Q: What does PBE+D3(BJ) give for Zn2AsI [R3m]?
A: The ΔH_f is -0.3 eV atom⁻¹.

Task: estimate the PET-OMAD-S (machine-learned potential) result for LaB2C2 [P4/mbm] (+1.5% uniaxial strain along [110]).
Answer: volume 12 A^3/atom
When unstrained LaB2C2 (P4/mbm) is measured, the volume is 11.55 Å³/atom (diffraction).

Task: estimate the HSE06@PBE result for BaCaF4 [R-3m] (+1.5% biaxial strain in the (11-20) plane).
Answer: computed electronic band gap 8.6 eV

Q: What does GGA-PBEsol give for Ga4Sb3P [P-43m] (in the In4Sb3P lattice)?
A: The longitudinal wave speed c_L in a polycrystal is 3.414 km/s, the transverse elastic wave velocity in the polycrystal is 2.375 km/s and the θ_D^el is 241.7 K.

Task: estimate the LDA result for Al3BN4 [P-43m].
Answer: volume 9 A^3/atom

Task: estimate the PBE+D3(BJ) result for Cu7InO4 [C2/m].
Answer: harmonic average of the effective mass of holes over crystal directions 1.382 m0

Task: estimate the GGA-PBE result for LN-type SnZnO3.
Answer: volume 12 A^3/atom

Q: What does LDA give for ZrSSe [P3m1]?
A: The G_VRH is 27.87 GPa, the polycrystalline Young's modulus (Hill) is 67.79 GPa, the c11 is 131.1 GPa, the c12 is 26.87 GPa and the c13 is 9.23 GPa.

Task: estimate the LDA result for rock-salt ScN [Fm-3m].
Answer: volume 11 A^3/atom
Measurements on it find a volume of 11.39 Å³/atom (diffraction).

Task: estimate the SCAN result for antiperovskite GaCr3N.
Answer: electronic density of states near the Fermi level (within about 0.2 eV) 0.889 states/eV per atom

Task: estimate the GGA-PBE result for Hg2SSe [P3m1] (-3.6% biaxial strain in the (0001) plane).
Answer: strain energy per atom 19.01 meV/atom and half-trace of the in-plane stress tensor (compression negative) -2.884 GPa

Q: What does PBE0 give for rock-salt BaSe (+2.4% axial strain in the [111] direction)?
A: The computed electronic band gap is 3.5 eV.
As measured, unstrained BaSe (Fm-3m) has a band gap of 3.7 eV.